Simulation summary

crystal & space group & experiment & method & magnetization M [μB/atom] \\
\hline
C$_{12}$H$_{12}$Cl$_2$CuN$_2$O$_{10}$ & P$\bar{1}$, #2 & - & r²SCAN+rVV10 & 0.0 \\
V$_8$Cr$_2$Ir & C2/m, #12 & - & r²SCAN & 0.0 \\
Cs3La3UTe8 & R-3m & - & r²SCAN+rVV10 & 0.1 \\
YFe$_4$Al$_8$ & I4/mmm, #139 & - & r²SCAN & 0.5 \\
Li$_4$Co$_5$SnO$_{12}$ & C2/m, #12 & - & r²SCAN+U & 0.0 \\
BaFeN3 & Cmcm & - & r²SCAN & 0.0 \\
U2Co21B6 & Fm-3m & - & r²SCAN & 0.8 \\
Cs$_2$AcPu$_3$O$_{12}$ & C2/m, #12 & - & r²SCAN+U & 0.3 \\
CsTl2U3S8 & Cm & - & r²SCAN+rVV10 & 0.4 \\
dichromium boride (Cr$_2$B) & C2/m, #12 & - & r²SCAN & 0.0 \\
Li$_3$Ce$_2$ZrSe$_6$ & C2/m, #12 & - & r²SCAN & 0.0 \\
TiFeGe & Pnma, #62 & - & r²SCAN & 0.7 \\
CrFe2 & I4/mmm & - & r²SCAN & 1.3 \\
AcRhRuO$_6$ & P312, #149 & - & r²SCAN & 0.2 \\
Co$_{16}$Ni$_{13}$ & I$\bar{4}$3m, #217 & - & r²SCAN & 1.3 \\
Ta$_2$VTe$_6$ & C2/m, #12 & - & r²SCAN+rVV10 & 0.0 \\
La$_6$YSc & P4/mmm, #123 & - & r²SCAN & 0.0 \\
TcOCl$_4$ & P2$_1$/c, #14 & - & r²SCAN+rVV10 & 0.0 \\
PuAm$_2$O$_6$ & P$\bar{3}$m1, #164 & - & r²SCAN+U & 1.6 \\
Cs$_2$AcCo$_2$O$_6$ & R$\bar{3}$m, #166 & - & r²SCAN+U & 0.0 \\
Li$_2$TlMnBr$_6$ & R$\bar{3}$, #148 & - & r²SCAN+U+rVV10 & 0.0 \\
Sc$_5$MgIn$_6$ & Immm, #71 & - & r²SCAN & 0.0 \\
RhPd$_8$Zn$_2$ & C2/m, #12 & - & r²SCAN & 0.1 \\
MnB4 & Pnnm & - & r²SCAN & 0.0 \\
HfMnP & Pnma, #62 & saturation moment per atom 0.6667 μB (orthorhombic TiNiSi-type, 2 K, magnetometry) & r²SCAN & 0.7 \\
MnRh$_{14}$Ir & P4/mmm, #123 & - & r²SCAN & 0.0 \\
Zr$_3$TcHg$_2$ & P4/mmm, #123 & - & r²SCAN & 0.0 \\
In3UI2Br6 & C2/m & - & r²SCAN+U & 0.0 \\
Cs$_2$EuBr$_2$Cl$_2$ & I4/mmm, #139 & - & r²SCAN+rVV10 & 1.0 \\
VP$_2$O$_7$ & Fdd2, #43 & - & r²SCAN+U & 0.0 \\
Rb$_3$UNp$_3$S$_8$ & R$\bar{3}$m, #166 & - & r²SCAN+rVV10 & 0.9 \\
Ti4In2C & I41/amd & - & r²SCAN & 0.2 \\